GeSc2Se2Te2 [#160], at 2 gigapascals / PBE+D3(BJ) / volume 25.0 Å³/atom
YCoO3 [#161] / GGA-PBE / volume 10.4 Å³/atom
KRbAu2 [Fm-3m] / GGA-PBEsol / volume 29.0 Å³/atom
zinc-blende GaP / r2SCAN meta-GGA / volume 20.3 Å³/atom [lab value: volume 20.24 Å³/atom (diffraction)]
ordered Ti0.5Zr0.5Ge [#187] / GGA-PBEsol / volume 17.4 Å³/atom
MoSTe [#160], biaxially strained by +3% in the (0001) plane / PBE+D3(BJ) / volume 21.1 Å³/atom
w-BN [#186], biaxially strained by -1.6% in the (11-20) plane / GGA-PBEsol / volume 5.7 Å³/atom [lab value: unstrained BN (F-43m): volume 5.91 Å³/atom (diffraction)]
willemite-II Si3N4 [#220], biaxially strained by +1% in the (001) plane / GGA-PBEsol / volume 9.7 Å³/atom [lab value: unstrained Si3N4 (P63/m): volume 10.39 Å³/atom (150 K, diffraction)]
Mn [#229] / GGA-PBE (remark: not the ground state) / volume 10.9 Å³/atom [lab value: Mn (I-43m): volume 12.21 Å³/atom (298 K, diffraction)]
LuBiAl2O6 [P4/mmm] / MACE-MPA-0+D3(BJ) (machine-learned potential) / volume 10.2 Å³/atom
Pb2ZrTiO6 [#123] / RPBE / volume 13.9 Å³/atom
SiC [#8] / r2SCAN meta-GGA / volume 10.5 Å³/atom [lab value: SiC (R3m): volume 10.36 Å³/atom (diffraction)]